Crystal, Symmetry, Case, Method, Work function [eV], experiment
N3 O2 Ti8(110) surface, "C2/m, #12", -, r2SCAN, 3.57, -
SrSn5As4, P2/m, (001) surface, r2SCAN, 4.03, -
Ca1 Cu2 Si2(112) surface, "I4/mmm, #139", -, r2SCAN, 4.28, -
B4 Cr3(141) surface, "Immm, #71", -, r2SCAN, 4.50, B4 Cr3 (Immm): work function = 3.12 eV (extrapolated to 0 K from linear high-temperature dependence)
C1 Mo2 Si3 Zr3(11-20) surface, "P6_3/mcm, #193", -, r2SCAN, 4.34, -
half-Heusler MgPtSn(110) surface, -, -, r2SCAN, 4.18, -
AcTe3, P21/m, (001) surface, r2SCAN+rVV10, 5.62, -
In3 Ni1(103) surface, "I4/mmm, #139", spin-paired calculation, RPBE, 3.79, -
Ir1 Pt2 Zr1(212) surface, "P4/mmm, #123", -, r2SCAN, 4.52, -
Ge3 Sc1 Ta4(100) surface, "I4/mcm, #140", -, r2SCAN, 3.79, -
Ni2Pd4Cu3In3, P-1, "(001) surface, no spin", r2SCAN, 4.67, -
Fe1 Pd12 Pt3(111) surface, "Im-3m, #229", -, r2SCAN, 5.22, -
Ge6 Ni1 Sc2(221) surface, "C2/m, #12", spin-paired calculation, r2SCAN+rVV10, 4.38, -
B4 Re1 W1(013) surface, "Pmma, #51", -, r2SCAN, 4.67, -
alpha-WB, I41/amd, (001) surface, r2SCAN, 4.56, -
ZrPtGe, P-6m2, (11-22) surface, r2SCAN, 4.09, -
TaPd2, Cmcm, (100) surface, r2SCAN, 4.85, -
Ir2ZrAl, P4/mmm, (101) surface, r2SCAN, 4.42, -
C2 N1 Sc1 Zr2(130) surface, "Immm, #71", -, r2SCAN, 3.71, -
Ni2 Th1(10-11) surface, "P6/mmm, #191", spin-paired calculation, r2SCAN, 3.31, -
VCoB3, Cmcm, "(131) surface, no spin", r2SCAN, 4.90, -
Cu1 In1 Pt2(111) surface, "P4/mmm, #123", -, r2SCAN, 4.86, -
Al1 Co1 Ga4 Ti1(113) surface, "P4/mmm, #123", spin-paired calculation, r2SCAN+rVV10, 4.50, -
Pt1 Sn4(10-11) surface, "P3_121, #152", -, r2SCAN, 4.28, "Pt1 Sn4 (orthorhombic Pt1 Sn4, Ccce): work function = 4.7 eV (film, (010) face, photoemission secondary electron cut-off)"
α-NbPd3(111) surface, -, -, r2SCAN, 4.47, -
H1 Ni2 Pt2(0001) surface, "R-3m, #166", -, r2SCAN, 5.34, -
C1 Si3 Ta2 Zr3(11-22) surface, "P6_3/mcm, #193", -, r2SCAN, 3.81, -
Co2 Se13 Ta4(20-1) surface, "C2/m, #12", spin-paired calculation, r2SCAN+rVV10, 4.99, -
Au2 Ti1(112) surface, "I4/mmm, #139", -, r2SCAN, 4.04, -
rhodium diselenide (RhSe2), "Pnma, #62", (101)-oriented surface, r2SCAN, 5.32, -
B2 C1 La1(210) surface, "Pmma, #51", -, r2SCAN, 2.77, -
ordered AuIn0.5Al1.5(10-17) surface, "R-3m, #166", -, r2SCAN, 4.31, -